{"formula": "zirconium sulfide ZrS₂", "sg": "#186", "case": "on the lattice of SnS2", "xc": "rVV10", "computed min. direct gap [eV]": 1.373}
{"formula": "rubidium silver hydride RbAgH₃", "sg": "#139", "xc": "HSE06", "computed min. direct gap [eV]": 2.361, "orientationally averaged effective hole mass (harmonic average) [mₑ]": 0.445, "GH [GPa]": 9.58, "Young's modulus (Voigt–Reuss–Hill average) [GPa]": 22.91, "elastic constant C11 [GPa]": 24.56, "elastic constant C12 [GPa]": 3.46}
{"formula": "ScRhZn₄ intermetallic", "sg": "#216", "case": "+2.4% uniaxial strain along [001]", "xc": "sX-LDA", "computed min. direct gap [eV]": 0.598}
{"formula": "Cd₄Zn₂STe₅", "sg": "#156", "xc": "r2SCAN", "computed min. direct gap [eV]": 0.617}
{"formula": "ordered WS₁.₂₅Se₀.₇₅", "sg": "#156", "xc": "HISS", "computed min. direct gap [eV]": 0.867}
{"formula": "orthorhombic V₂O₅", "sg": "#59", "case": "+1% biaxial strain in the (001) plane", "lab value": "unstrained V2O5 (Pmmn): smallest direct gap 2.3 eV (powder, diffuse reflectance)", "xc": "PBE0", "computed min. direct gap [eV]": 4.422}
{"formula": "Cu₃PS₄", "sg": "#215", "case": "on the lattice of Cu3PSe4", "xc": "HSE06", "remark": "doubtful", "computed min. direct gap [eV]": 1.623}
{"formula": "magnesium zinc oxide MgZn₂O₃", "sg": "#156", "case": "at 15 GPa", "lab value": "MgZn2O3 (alloy, P63mc): band gap 3.99 eV (film, optical transmission)", "xc": "WC", "computed min. direct gap [eV]": 1.369}
{"formula": "Si₃Ge₂Sn", "sg": "#119", "case": "-3.6% uniaxial strain along [001]", "xc": "revM06", "computed min. direct gap [eV]": 1.614}
{"formula": "yttrium niobium oxide YNbO₄", "sg": "#141", "case": "+4.5% shear strain between [100] and [001]", "lab value": "unstrained YNbO4 (monoclinic fergusonite, C2/c): band gap 4.55 eV (powder, UV-vis diffuse reflectance)", "xc": "B1WC", "computed min. direct gap [eV]": 5.535}
{"formula": "ordered CdS₀.₂₅Se₀.₇₅", "sg": "#160", "xc": "HSE06", "computed min. direct gap [eV]": 1.558}
{"formula": "Pb5HgSe4Te2", "sg": "P-6m2", "xc": "r2SCAN", "remark": "doubtful: the gap is so narrow that the bands may be crossed or inverted", "computed min. direct gap [eV]": 0.952}
{"formula": "CsK2Ag3Sb2", "sg": "R-3m", "xc": "DD-RSH-CAM", "computed min. direct gap [eV]": 1.981}
{"formula": "hexagonal BaBr₂", "case": "-1.5% uniaxial strain along [1-100]", "xc": "QSGW", "computed min. direct gap [eV]": 6.648}
{"formula": "ordered Cd₀.₇₅Zn₀.₂₅Se₀.₅Te₀.₅", "sg": "#160", "xc": "PBEsol", "computed min. direct gap [eV]": 0.202}
{"formula": "CN", "sg": "Pnnm", "case": "-1% uniaxial strain along [010]", "xc": "B3LYP", "computed min. direct gap [eV]": 6.539, "strain-induced change in total energy [meV/atom]": 0.959, "σ_uniaxial (tensile > 0) [GPa]": -4.984}